DFT results

compound	space group	case	functional	result	measured
Be3ZnO4	Amm2	Be_Zn^{0} center, 32-atom supercell, referenced to the pure elements	PET-OMat-S (machine-learned potential)	ΔE_f -2.99 eV	-
lithium gallate	P4/mmm	(110) facet, film 8.5 angstroms in thickness	HSE06@PBE	VBM depth below vacuum 7.05 eV	-
titanium orthosilicate	Cmmm	-	PBEsol	calculated maximum gap around the Fermi energy 1.046 eV; calculated energy separation between the highest filled and lowest empty states 1.046 eV	-
YSc2N3	Immm	(010) surface, 6.9 Å film	PBEsol	surface energy per unit area 1.22 J m-2	-
aluminum nitride	-	(10-10) facet, film 10.8 angstroms in thickness	MACE-MPA-0 (machine-learned potential)	surface energy per unit area 2.01 J m-2	-
TiW2	Fmmm	(100) facet, film 4.8 angstroms in thickness	PBE	mean density of states in a window of roughly ±0.2 eV centred on E_F 1.123 states/eV per atom	-
ZrRuSi	P-62m	-	PBE	average volume per atom 16.0 Å^3/atom	volume 15.78 Å³/atom (diffraction)
ordered Si0.875Ge0.125	Cm	-	PBEsol	calculated maximum gap around the Fermi energy 0.263 eV; calculated energy separation between the highest filled and lowest empty states 0.263 eV	-